Simulation summary

According to HSE06@PBE, an atomically thin sheet of BiSb<sub>3</sub>S<sub>3</sub>Te<sub>3</sub> [Cm] (1 layer) (remark: doubtful) has an electron affinity (EA) of 3.8 eV.
According to HSE06, a sheet of MoS2 has an electron affinity (EA) of 3.9 eV.
According to PBE, the (001) surface plane of indium(I) iodide [Cmcm] (11.7 Å film) has an electron affinity (EA) of 3.4 eV.
According to HSE06@PBE, the (110) surface of BaSrO2 [P4/mmm] (5.4 Å film) has an electron affinity (EA) of 1.1 eV.
At the PW91 level, an atomically thin sheet of In<sub>12</sub>TeSe<sub>10</sub>S shows an electron affinity (EA) of 4.2 eV.
According to HSEsol, the (11-20) surface plane of Si<sub>2</sub>GeSn [P3m1] (6.2 Å film, hydrogen-capped) has an electron affinity (EA) of 3.1 eV.
At the HSE06@PBE level, the (110) surface plane of GeSiO<sub>4</sub> [I4<sub>1</sub>md] (4.3 Å film) shows an electron affinity (EA) of 5.1 eV.
Measurements on WS2 (R3m) find an electron affinity of 3.62 eV (film, 1 layer, inverse photoemission with UPS). At the HSE06 level, an atomically thin sheet of 2H-tungsten disulphide [P6<sub>3</sub>/mmc] (1 layer) shows an electron affinity (EA) of 3.7 eV.